Within hybrid DFT (HSE06), BeCd<sub>2</sub>Zn<sub>3</sub>Te<sub>6</sub> (P3m1, trigonal) is found to have a lowest Γ-point phonon frequency excluding acoustic modes (imaginary reported as negative) of 23.24 cm-1.
ordered Ga<sub>0.8</sub>Al<sub>0.2</sub>As (R3m, rhombohedral) was studied in hybrid DFT (HSE06), where its computed band-gap energy equals 1.55 eV. Measurements on Ga0.8Al0.2As (alloy, F-43m) find a band gap of 1.7 eV (film, host layers of quantum well solar cell).
Within hybrid DFT (HSE06), SrZnInGa<sub>2</sub> (Imm2, orthorhombic) is found to have a lowest Γ-point phonon frequency excluding acoustic modes (imaginary reported as negative) of 71.01 cm-1.
Within DFT (LDA), ZrGa<sub>2</sub> (P6/mmm, hexagonal) (+1.5% shear, axes [0001] and [11-20]) is found to have a density of electronic states g(E) within roughly 0.2 eV on either side of the Fermi level of 0.178 states/eV per atom, a strain-induced change in total energy of 1.133 meV per atom and a shear stress τ of 1.440 GPa.
Within optB88-vdW, half-Heusler NbIrGe (F-43m, cubic) is found to have a volume per atom of 18.3 Å³/atom. In the lab, NbIrGe (Pnma) shows a volume of 15.52 Å³/atom (diffraction).
Ba2TlTaO6 (Fm-3m) (on the lattice of Ra2TlTaO6) was studied in r²SCAN-L, where its computed lowest direct bandgap equals 2.323 eV.
Ta<sub>4</sub>ZrNbW<sub>2</sub>Co<sub>4</sub> (Amm2, orthorhombic) (biaxially strained by +0.75% in the (001) plane) was studied in DFT (r2SCAN), where its density of electronic states g(E) within roughly 0.4 eV on either side of the Fermi level equals 0.879 states/eV per atom, its strain-induced change in total energy equals 1.621 meV per atom and its avg. in-plane stress (+ = tension) equals 2.086 GPa.
Within hybrid DFT (HSE06), HgMgZnS3 (Cm) is found to have a mean bond length at the Zn site for 4-fold coordination of 2.385 Å and a mean bond length at the Mg site for 4-fold coordination of 2.462 Å.
Cu<sub>2</sub>ZnSnS<sub>3</sub>Se (P1, triclinic) (uniaxial [010] strain of +2%) was studied in GW (G0W0@HSE06), where its computed lowest direct bandgap equals 0.988 eV.
NiCu<sub>2</sub> (I4/mmm, tetragonal) (uniaxial [110] strain of -1.6%) was studied in hybrid DFT (HSE06), where its density of electronic states g(E) within roughly 0.2 eV on either side of the Fermi level equals 0.360 states/eV per atom, its mean Fermi speed equals 8.359 10⁵ m/s, its strain-induced change in total energy equals 0.704 meV per atom and its uniaxial tensile stress (negative in compression) equals -1.224 GPa.
KYS<sub>2</sub> (P-3m1, trigonal) (constrained to the KBiS<sub>2</sub> lattice) was studied in DFT (r2SCAN) (remark: without LO-TO splitting), where its highest-frequency Γ mode without LO–TO splitting equals 261 cm-1.
Within DFT (PBEsol), In4Al4NAs7 (R3m) is found to have a lowest Γ-point phonon frequency excluding acoustic modes (imaginary reported as negative) of 25.51 cm-1.
Within SevenNet-l3i5 (machine-learned potential), VSiW (I4mm, tetragonal) is found to have a Voigt–Reuss–Hill shear modulus of 58.82 GPa, a Hill-averaged Young's modulus of 162.6 GPa, an elastic stiffness c11 of 281.0 GPa, an elastic stiffness c12 of 204.1 GPa, an elastic stiffness c13 of 196.9 GPa and an elastic stiffness c33 of 309.0 GPa.
Within HSE12s+SOC, MgSi (Cmcm, orthorhombic) is found to have a volume per atom of 18.6 Å³/atom.
Mg2SSe (P-4m2) was studied in DFT (r2SCAN) (remark: without LO-TO splitting), where its highest-frequency Γ mode without LO–TO splitting equals 333 cm-1.
Within DFT (r2SCAN), SrMgSF2 (P4mm) is found to have an electron band mass of 0.43 m_0.
ordered Hg<sub>0.8</sub>Zn<sub>0.2</sub>S (I-4m2, tetragonal) (uniaxial [100] strain of -0.5%) was studied in vdW-DF-cx, where its strain-induced change in total energy equals 0.078 meV per atom and its uniaxial tensile stress (negative in compression) equals -0.205 GPa.
ordered Na<sub>0.5</sub>Li<sub>0.5</sub>GaS<sub>2</sub> (I-4, tetragonal) was studied in DFT (PBEsol), where its electron band mass equals 0.31 m_0.
LaTaNbIr<sub>2</sub> (F222, orthorhombic) was studied in DFT (PBEsol), where its computed band-gap energy equals 0.00 eV.
Within r²SCAN+D3(BJ)-ATM, ordered In<sub>0.25</sub>Al<sub>0.75</sub>P<sub>0.5</sub>Sb<sub>0.5</sub> (P3m1, trigonal) is found to have a ΔH<sub>f</sub> of -0.33 eV atom⁻¹.
Within DFT (r2SCAN), NbW (Fd-3m, cubic) is found to have an electrical resistivity at 300 K of 6.0 micro-ohm cm.
PbCd<sub>4</sub>Se<sub>5</sub> (Imm2, orthorhombic) was studied in DFT (LDA), where its electron band mass equals 0.59 m_0.
Within HSE03, CaNi<sub>2</sub>LiZn<sub>2</sub> (P-3m1, trigonal) is found to have a volume per atom of 16.8 Å³/atom.
ordered Al<sub>0.25</sub>Sc<sub>0.25</sub>In<sub>0.5</sub>N (R-3m, rhombohedral) was studied in PET-OMat-S+D3(BJ) (machine-learned potential), where its lowest Γ-point phonon frequency excluding acoustic modes (imaginary reported as negative) equals 94.18 cm-1, its lattice thermal conductivity at 300 K, averaged over x, y and z equals 6.738 W m⁻¹ K⁻¹, its phonon thermal conductivity κ<sub>ph</sub> in the plane normal to c at 300 K equals 7.426 W m⁻¹ K⁻¹, its c-axis component of the lattice thermal conductivity tensor at 300 K equals 5.360 W m⁻¹ K⁻¹ and its lattice thermal conductivity (κ<sub>xx</sub> + κ<sub>yy</sub> + κ<sub>zz</sub>)/3 at 300 K with one isotope per element equals 6.742 W m⁻¹ K⁻¹.
Within DFT (r2SCAN), ordered NaIn<sub>0.5</sub>Al<sub>0.5</sub>Se<sub>2</sub> (I-4, tetragonal) is found to have a ΔH<sub>f</sub> of -1.12 eV atom⁻¹.
Within PET-OMat-S (machine-learned potential), LaTeO3F (P-1) (-0.5% uniaxial strain along [100]) is found to have a strain-induced change in total energy of 0.170 meV per atom and a uniaxial tensile stress (negative in compression) of -0.490 GPa.
RaAl<sub>2</sub>H<sub>6</sub> (R3m, rhombohedral) was studied in PET-MAD-S 1.6 (machine-learned potential), where its volume per atom equals 19.0 Å³/atom.
In<sub>5</sub>AlAs<sub>3</sub>Sb<sub>3</sub> (P3m1, trigonal) was studied in DFT (r2SCAN), where its computed band-gap energy equals 0.00 eV.
Within DFT (r2SCAN), BaSiP<sub>2</sub>O<sub>8</sub> (C2/m, monoclinic) (under an applied pressure of 3 GPa) is found to have a volume per atom of 12.1 Å³/atom.
Within DFT (r2SCAN), PtRhAl<sub>2</sub> (I4/mmm, tetragonal) is found to have an in-plane ρ<sub>0</sub> × λ (⊥ c) of 18.01 10⁻¹⁶ Ω m² and a ρ<sub>0λ</sub> along c of 6.438 10⁻¹⁶ Ω m².
Within PET-OMat-S (machine-learned potential), LaLiSTe (R-3m) is found to have a volume per atom of 27.9 Å³/atom.
Within DFT (PBEsol), CuIn4AlSe8 (P-42m) is found to have a bulk elastic modulus of 33 GPa.